Computed values

At the HSE06@PBE level, In5Ga3S8 (C2) shows a calculated band-gap energy of 0.76 eV.
According to PBEsol, Lu1 O4 Ta1 (P-4m2) has a calculated band-gap energy of 2.02 eV.
According to PBEsol, Mn1 S8 Ta4 (P6_3/mmc) (applied [1-100]–[11-20] shear of +4.5%) (remark: not the ground state) has a calculated band-gap energy of 0.00 eV. Measurements on unstrained Mn1 S8 Ta4 (P63/mmc) find a band gap of 0 eV (metallic, no gap).
According to PBEsol, Mo1 N1 Si1 W1 (Pmm2) (+1% strain applied along the [010] axis) has a calculated band-gap energy of 0.00 eV.
According to WC, Bi1 S2 Tl1 (R-3m) ((0001) biaxial strain, ε∥ = +1.5%, ε⊥ = 0) (remark: doubtful: the gap is so narrow that the bands may be crossed or inverted) has a calculated band-gap energy of 0.12 eV. In experiments on unstrained Bi1 S2 Tl1 (R-3m), the band gap is 0.4 eV.
At the HSE06@PBE level, Al1 Ga4 In1 N6 (Cm) (ε_biax = +1% in the (010) plane) shows a calculated band-gap energy of 2.61 eV.
According to HSE06@PBE, Ba2 Bi1 O6 Ta1 (Amm2) (starting from the monoclinic Cm structure) has a calculated band-gap energy of 1.38 eV. In the lab, Ba2 Bi1 O6 Ta1 (R-3) shows a band gap of 3.2 eV (film, 40 nm, optical absorption).
At the r2SCAN level, ordered Ge0.25Si0.75 (P3m1) (ε_biax = +1.5% in the (0001) plane) shows a calculated band-gap energy of 0.58 eV.
At the PBE level, KVO2S (P4mm) (on the lattice of KNbO2S) shows a calculated band-gap energy of 0.26 eV.
According to r2SCAN, Sb2 Sr1 Zn2 (P-3m1) (+3% strain along [11-20], no Poisson relaxation) has a calculated band-gap energy of 0.00 eV. In the lab, unstrained Sb2 Sr1 Zn2 (P-3m1) shows a band gap of 0.27 eV (polycrystal, thermal gap from the Seebeck maximum).
According to PBEsol, Al2 Ga1 In2 P5 (R3m) (+1.2% strain applied along the [1-100] axis) has a calculated band-gap energy of 1.02 eV.
According to PBE0, Fe2 O6 Pb1 Ti1 (R3) has a calculated band-gap energy of 3.22 eV.
According to SCAN, a free-standing 2D crystal of Hf2 S5 Se1 Ti1 (same cell size and shape as Hf2ZrS5Se) has a calculated band-gap energy of 0.81 eV.
According to PBEsol, a free-standing 2D crystal of Al1 B1 P2 has a calculated band-gap energy of 1.64 eV.
At the HSE06@PBE level, Al1 In1 O3 (R3c) ((0001) biaxial strain, ε∥ = +2%, ε⊥ = 0) shows a calculated band-gap energy of 3.53 eV.
According to HSEsol, 1T-PtS2 (P-3m1) has a calculated band-gap energy of 1.14 eV. When PtS2 (P-3m1) is measured, the band gap is 0.95 eV (layer-type structure).
According to LDA, N2 Ru1 Zr1 (R-3m) (ε_biax = +1% in the (0001) plane) has a calculated band-gap energy of 0.39 eV.
At the r2SCAN level, wurtzite GaP (P6_3mc) shows a calculated band-gap energy of 1.81 eV. In the lab, GaP (P63mc) shows a band gap of 2.19 eV (nanostructure, film, 10 K, photoluminescence excitation).
According to GW (G0W0@PBE), CdI2-type MgBr2 ((0001) biaxial strain, ε∥ = +1%, ε⊥ = 0) has a calculated band-gap energy of 6.33 eV. As measured, unstrained MgBr2 (P-3m1) has a band gap of 8.2 eV.
At the r2SCAN level, chalcopyrite AgGaS2 (I-42d) (at 4 GPa) shows a calculated band-gap energy of 1.69 eV. Measurements on AgGaS2 (chalcopyrite, I-42d) at ambient pressure find a band gap of 2.6 eV (direct, approximate).
At the GLLB-SC level, a free-standing 2D crystal of In1 Se1 (biaxial in-plane strain ε = -1%) shows a calculated band-gap energy of 2.71 eV.
According to PBEsol, RhCuAl4 (Cmmm) (at 10 GPa) has a calculated band-gap energy of 0.00 eV.
According to HSEsol, ordered Zr0.75Ti0.25N (Pm-3m) has a calculated band-gap energy of 0.00 eV.
At the HSE06@PBE level, Ca1 O3 Zr1 (P4mm) shows a calculated band-gap energy of 5.14 eV.
According to GW (G0W0@PBEsol), Ga1 Li1 O2 (P4/mmm) has a calculated band-gap energy of 3.58 eV. When Ga1 Li1 O2 (Pna21) is measured, the band gap is 5.2 eV.
According to r2SCAN, B2 PtTi has a calculated band-gap energy of 0.00 eV.
At the B3LYP level, 2H-GaSb (remark: doubtful: the run may have ended in a false, metastable or unconverged electronic or spin state) shows a calculated band-gap energy of 0.00 eV. Measurements on GaSb (P63mc) find a band gap of 0.84 eV (nanostructure, monochromated valence EELS onset).
According to r²SCAN0, Bi1 K1 Mg1 (P4/nmm) (applied [100]–[001] shear of +2.25%) has a calculated band-gap energy of 1.87 eV. Measurements on unstrained Bi1 K1 Mg1 (P4/nmm) find a band gap of 0.02 eV (single crystal, 5.2 K, scanning tunnelling spectroscopy).
According to PBEsol, Zr2AlN MAX phase (ε_biax = +2.4% in the (0001) plane) has a calculated band-gap energy of 0.00 eV.
At the optB88-vdW level, Al1 As2 Co2 Cu2 Ga1 (Pm) (ε_biax = -1.2% in the (100) plane) shows a calculated band-gap energy of 0.00 eV.
At the HSE03 level, O2 Pb1 S1 Ti1 (Amm2) shows a calculated band-gap energy of 1.92 eV.
At the PBEsol level, Ca1 Ga5 (F-43m) shows a calculated band-gap energy of 0.00 eV.